DFT results

DFT-PBE run on Ti3GeO8 [Cmmm, #65] finished: lattice parameter a = 6.508 Å, lattice parameter b = 6.519 Å, cell parameter along the c axis = 5.916 Å, mass per unit volume = 4.555 g/cm³, average nearest-neighbour interatomic distance = 1.939 Å, shortest Ge–neighbor distance in the first coordination shell = 1.914 Å
RPBE run on Sr2HfRuO6 [I4/m, #87] finished: ΔEf = -2.60 eV atom⁻¹
SCAN run on TaW3S4Se4 [P3m1] finished: electronic density of states near the Fermi level (within about 0.4 eV) = 0.175 states/eV per atom
DFT-PBE run on CeN [Fm-3m, #225] finished: mass per unit volume = 7.943 g/cm³, average nearest-neighbour interatomic distance = 2.526 Å, lattice parameter a = 5.051 Å, average Ce-site bond length (6 nearest neighbors) = 2.526 Å; vs observed: density 8.09 g/cm³ (cubic, theoretical), a = 5.022 Å (powder)
MS2 run on LaLuGeI2, sheet (remark: doubtful) finished: conduction band minimum below the vacuum level = 4.31 eV
DFT-PBE run on LuTaO4 [P2/c, #13], (001)-plane biaxial strain: -1.5% finished: avg. in-plane stress (+ = tension) = -3.832 GPa
r²SCAN+rVV10 run on C [R-3m, #166], starting from R-3m structure 2 finished: energy difference ΔE with respect to the P63/mmc phase = 6.70 meV atom⁻¹
DFT-PBE run on Mg4Al6O12S [I-43m, #217], using the Cd4Al6O12S cell parameters finished: B0 = 59 GPa
SevenNet-0 (machine-learned potential) run on HfTa3C4 [Pm-3m, #221], (111)-plane biaxial strain: +2% finished: lowest zone-centre optic mode frequency (negative when imaginary) = 37.10 cm⁻¹
DFT (LDA) run on NiSnS3 [R3m], +2.25% shear strain between [1-100] and [11-20] finished: electronic density of states near the Fermi level (within about 0.2 eV) = 0.464 states/eV per atom, strain-induced change in total energy = 1.626 meV atom⁻¹, shear stress σs = 1.343 GPa
DFT-PBEsol run on D019 Ti3Ga [P63/mmc, #194], (0001)-plane biaxial strain: -1.5% finished: lowest zone-centre optic mode frequency (negative when imaginary) = 134.8 cm⁻¹
mBJ run on Al2ScTaO7 [Cmmm, #65] finished: calculated energy band gap = 3.60 eV
HSE06@PBE run on β-Ge3N4 [P63/m] finished: calculated energy band gap = 3.63 eV
DFT-PBEsol run on ordered Cd0.2Zn0.8S0.8Se0.2 [R3m, #160], -2.4% uniaxial deformation along [11-20] finished: strain-induced change in total energy = 3.202 meV atom⁻¹, tension-positive uniaxial stress = -1.945 GPa
DFT (LDA) run on zinc-blende Si0.5Ge0.5 finished: GH = 57.80 GPa, isotropic Young's modulus in the Voigt–Reuss–Hill (VRH) scheme = 141.6 GPa, energy difference ΔE with respect to the P3m1 phase = -8.67 meV atom⁻¹, isotropic Poisson ratio (VRH) = 0.225, HV (empirical estimate) = 8.728 GPa
DFT-r2SCAN run on LiBiTiSnO6 [R3, #146] finished: lattice parameter a = 5.470 Å, cell parameter along the c axis = 27.67 Å, mass per unit volume = 6.649 g/cm³, average nearest-neighbour interatomic distance = 2.019 Å, shortest Li–neighbor distance in the first coordination shell = 2.137 Å, longest Li bond length in the first coordination shell = 2.284 Å
SevenNet-l3i5 (machine-learned potential) run on Ag2AuIn3Sn2 [Pm, #6] finished: ΔEf = -0.05 eV atom⁻¹
DFT-r2SCAN run on CaGaGeH [P3m1] (remark: without LO-TO splitting) finished: maximum zone-center phonon frequency (no LO-TO splitting) = 1250 cm⁻¹
DFT-r2SCAN run on Cd [Im-3m, #229] (remark: doubtful) finished: average Fermi velocity = 15.01 10⁵ m/s, ΔE vs. HCP = 92.78 meV atom⁻¹
BLYP run on Mg2TiGeO6 [R3], +1% biaxial strain in the (0001) plane, other dimensions held finished: calculated minimum direct band gap = 3.106 eV
DFT (LDA) run on MgZn2O3 [P-3m1] (remark: doubtful: it includes the strain energy of another functional's geometry) finished: energy difference ΔE with respect to the P3m1 phase = 31.50 meV atom⁻¹
DFT (LDA) run on K2MnCoF6 [P4/mmm, #123], +1.6% uniaxial deformation along [100] (remark: not the ground state) finished: electronic density of states near the Fermi level (within about 0.2 eV) = 0.559 states/eV per atom, degree of spin polarisation around EF = -69.96 %, highest spin moment of any atom = 4.413 μB
DFT (LDA) run on ordered Sn0.5Ge0.5Se [Pmc21, #26], (001)-plane biaxial strain: -1.5% finished: calculated minimum direct band gap = 0.672 eV
optB88-vdW run on YSc2In2N5 [Imm2, #44] finished: conduction-band effective mass = 0.29 m_e